[LDA] (110)-oriented NaCl-type InTe surface, d_slab = 8.7 Å: work function = 4.53 eV
[PBEsol] cubic antiperovskite Li3OCl, Se_Cl, sublattice concentration 1/8: net spin moment of the cell = 0.983 μB, largest spin moment on one atom = 0.243 μB
[PBE] (110)-oriented YSc2N3 surface (I4/mmm, #139), d_slab = 4.6 Å: ionization potential = 2.88 eV
[PBEsol] YTlBr4 (Cmmm), (010) surface, 10.5 Å film: electron affinity = 3.58 eV
[PBEsol] TiPtSe3Te, As_Te in a sheet, As doping level: 25%: height between the outermost atoms = 3.494 Å, mean distance from the doped site to its 3 nearest neighbours = 2.630 Å, change in area per atom = -1.662 %
[PBE+D3(BJ)] TbLaTe6 (Amm2), sheet, 2 layers (remark: not the ground state): mean distance to the nearest neighbour = 3.135 Å, height between the outermost atoms = 22.05 Å, mean spacing of the layers = 12.80 Å
[LDA] (11-20)-oriented AgGaSeTe surface (P3m1, #156), d_slab = 3.8 Å (remark: doubtful: the cells may differ in a second way, such as a distortion that only some of them made, so their differences needn't come from the stated change): computed band gap = 1.68 eV
[rev-vdW-DF2] NiAl2O4 (Fddd) (remark: doubtful): density of states within about 0.4 eV of the Fermi level = 0.417 states/eV per atom, spin polarisation near the Fermi level = -99.84 %
[HSE06@PBE] (11-20)-oriented ordered MgS0.5Se0.5 surface (P3m1, #156), d_slab = 10.4 Å: electron affinity = 3.02 eV
[PBE] (101)-oriented ordered Pb2Si0.5Ge0.5 surface (P4/mmm, #123), d_slab = 12.4 Å: mean distance to the nearest neighbour = 3.044 Å, distance between the film's outermost nuclei = 10.16 Å, shortest distance between two atoms = 2.994 Å
[PBEsol] ordered GaP0.5As0.5 (Cm, #8): formation energy = -0.34 eV/atom
[SevenNet-l3i5+D3(BJ) (machine-learned potential)] (100)-oriented β-Ga2O3 surface (C2/m, #12), d_slab = 11.9 Å: surface energy = 0.72 J/m2
[r²SCAN] Ge2Si (C2/m, #12), Mn_Si (next to 4 Ge), Mn doping level: 25%: net spin moment of the cell = 3.083 μB, largest spin moment on one atom = 3.638 μB
[PET-OMat-S+D3(BJ) (machine-learned potential)] Ga3AlP2As2 (Cm): volume = 21.5 Å³/atom
[LDA] SnGe4Se2Te3 (Cm), neutral Te vacancy (site 1 of 3), 30-atom cell, from the pure elements (remark: doubtful: it includes the strain energy of another functional's geometry): formation energy = 3.06 eV
[PET-OMat-S (machine-learned potential)] (10-10)-oriented HfTa2C3 surface (P-3m1, #164), d_slab = 5.5 Å: surface energy = 3.42 J/m2
[rev-vdW-DF2] InSe (R3m, #160), ultrathin sheet, 2 monolayers: electron affinity = 4.78 eV [lab value: InSe (layered, R3m): electron affinity = 4.45 eV (few layers)]
[PBE] AlTaCSi (R3m), (11-20) surface, 7.6 Å film: mean distance to the nearest neighbour = 2.141 Å, distance between the film's outermost nuclei = 6.517 Å, shortest distance between two atoms = 2.003 Å
[HSE06@PBE] (10-10)-oriented 4H-ZnSe surface, d_slab = 6.9 Å: ionization potential = 6.32 eV [lab value: ZnSe (F-43m): ionisation energy = 6.7 eV (approximate)]
[SevenNet-l3i5 (machine-learned potential)] Mg2SnGeO6 (R3, #146), In_Sn, sublattice concentration 1/4: substitution energy = 1.30 eV
[PBE] Ga3PAs2 (P3m1), Ge substituting for P, under +0.5% of biaxial strain in the (0001) plane ({111} on the underlying cubic axes), 1 in 4: lattice constant a = 4.025 Å, lattice constant c = 9.849 Å, mean distance from the doped site to its 4 nearest neighbours = 2.460 Å, change in volume per atom = 0.687 %
[LAK] Pb2HfSnO6 (P4mm, #99): computed band gap = 3.08 eV
[PBE] CdHgSSe (R3m), (11-20) surface, 4.3 Å film: mean distance to the nearest neighbour = 2.526 Å, distance between the film's outermost nuclei = 2.712 Å, shortest distance between two atoms = 2.489 Å
[PBE] CuSi2P3 (P3m1, #156), neutral V_Cu, 24-atom cell, μ_i = μ_i(pure element): formation energy = 1.14 eV
[PW91] (111)-oriented PtAg3 surface (Pm-3m, #221), d_slab = 6.9 Å: work function = 4.95 eV
[PBE+D3(BJ)] Sb4S3Te3 (Cm): computed band gap = 0.53 eV
[PET-MAD-S 1.6 (machine-learned potential)] ordered AuZn0.25Cd0.75 (R-3m, #166) (remark: doubtful: it relaxed to a cell whose proportions differ from the given one's by over 8%): volume = 18.6 Å³/atom
[PBEsol] BaAg2As2 (I4/mmm), (100) surface, 6.7 Å film: computed band gap = 0.00 eV
[PBE] ordered SrSe0.25S0.75 (Pm-3m, #221): longitudinal speed of sound in a polycrystal = 4.811 km/s, transverse speed of sound in a polycrystal = 2.855 km/s, elastic Debye temperature = 307.4 K
[PBE+D3(BJ)] BiSbTe3 (P21/m, #11), ultrathin sheet, 2 monolayers: electron affinity = 4.32 eV
[PET-OMat-S (machine-learned potential)] Pb2Si4C3Ge3 (Cm, #8): highest zone-centre vibration of the computed cell = 776.6 cm⁻¹
[PET-OMat-S+D3(BJ) (machine-learned potential)] Cd4HgTeSe4 (Cm, #8): formation energy = -0.42 eV/atom